## Hf4TiC5 (I4/m), (100) surface, 7.2 Å film
rev-vdW-DF2 results
DOS within ~0.2 eV of E_F: 0.117 states/eV per atom

## AuInSn (F-43m, #216), Ga incorporated on the In sublattice (GaIn), 1 in 8
PET-OMat-S (machine-learned potential) results
substitution energy: 0.10 eV

## SmBi2O4Br (P4/mmm, #123), neutral Br-on-Bi antisite (BrBi), 32-atom cell
DFT-PBEsol results
DOS within ~0.4 eV of E_F: 0.693 states/eV per atom
electron spin polarization in an energy window around E_F: 100 %
total spin moment m_s of the cell: 20 Bohr magnetons
max. atomic spin moment m_s: 4.966 Bohr magnetons

## Be2SnSiP4 (I-4)
DFT-r2SCAN results
length of lattice vector a: 5.262 Å
lattice parameter c: 10.54 Å

## TiAl3-type HfGa3
TM results
DOS within ~0.4 eV of E_F: 0.272 states/eV per atom

## SnGeTe3 (Ima2, #46)
DFT-r2SCAN results
remark: doubtful: it includes the strain energy of another functional's geometry
formation energy from the elements: -0.06 eV atom⁻¹

## Ca4MgAg5 (P4/mmm), Sc substituting for Ca (8-fold site), 1 in 16
DFT-PBEsol results
DOS within ~0.4 eV of E_F: 0.581 states/eV per atom

## (10-10) Fe2Co3Ga surface (P-3m1, #164), 3.4 Å film
DFT-HSE06 results
net magnetic moment μ: 1.93 μB per atom

## ZrPdAg (P63/mmc), neutral Pd-on-Zr antisite, 36-atom cell
DFT-HSE06 results
DOS within ~0.4 eV of E_F: 0.566 states/eV per atom

## TaSn3SSe7 (Pm, #6)
HSE06+D3(BJ) results
calculated electronic band gap: 0.00 eV

## (110) NbIr8 surface (I4/mmm, #139), 11.6 Å film
DFT (LDA) results
work function Φ: 5.24 eV

## Ti3Mo2Pt (P4/mmm, #123)
DFT-r2SCAN results
volume per atom: 15.6 Å³ per atom

## BaAu2GeSn (P4/nmm, #129), neutral interstitial Ba (Ba(i)), 30-atom cell
r²SCAN+D3(BJ)-ATM results
DOS within ~0.4 eV of E_F: 0.367 states/eV per atom

## Rb2TiF5 (Immm, #71)
r²SCAN+D3(BJ)-ATM results
max. atomic spin moment m_s: 0.779 Bohr magnetons

## LaPtBN (P4/nmm), (100) surface, 9.5 Å film
DFT-HSE06 results
remark: doubtful: it includes the strain energy of another functional's geometry
surface energy: 1.70 J/m^2

## ordered Mg0.25Hg0.5Zn0.25Te (R3m, #160)
HSEsol results
calculated largest spacing between adjacent energy levels near the Fermi level: 0.648 eV
calculated energy of the lowest unoccupied state relative to the highest occupied state: 0.648 eV

## (100) AgPb2ClBr4 surface (C2/m, #12), 5.9 Å film
DFT-PBEsol results
mean nearest-neighbour (NN) spacing: 2.727 Å
distance between the top and bottom atomic planes of the slab: 4.404 Å
separation of the closest pair of atoms: 2.478 Å

## PbTiO3 (P21/m)
DFT-PBEsol results
electron effective mass m*: 0.83 mₑ

## ordered CuGa0.5Al0.5S2 (Fmm2, #42)
DFT-HSE06 results
photon energy at which the absorption coefficient reaches 10 μm⁻¹: 3.888 eV
reflectance (589 nm): 18.18 %
index of refraction at 589 nm: 2.487
extinction coefficient k at 589 nm: 0.000
index of refraction at 193 nm: 2.977
extinction coefficient k at 193 nm: 1.516

## SrBi2O6 (P63/mcm, #193), neutral Bi vacancy (VBi), 36-atom cell, from the pure elements
MS0 results
remark: doubtful: it includes the strain energy of another functional's geometry
formation energy: 8.83 eV

## (100) LaCoGe3 surface (I4mm, #107), 8.6 Å film
r²SCAN+rVV10 results
DOS within ~0.2 eV of E_F: 0.558 states/eV per atom

## YHf4Ru5 (P4/mmm), (110) surface, 9.1 Å film
DFT-r2SCAN results
mean nearest-neighbour (NN) spacing: 2.708 Å
distance between the top and bottom atomic planes of the slab: 7.556 Å
separation of the closest pair of atoms: 2.634 Å

## La3AlO (Pm-3m)
WC results
DOS within ~0.4 eV of E_F: 0.685 states/eV per atom

## ferroelectric LiTaO3 (R3c, #161), Se incorporated on the Li sublattice (SeLi), 1 in 8
DD-RSH-CAM results
remark: doubtful
calculated largest spacing between adjacent energy levels near the Fermi level: 1.950 eV
experiment: undoped LiTaO3 (R3c): band gap 4.8 eV (powder, UV-vis diffuse reflectance)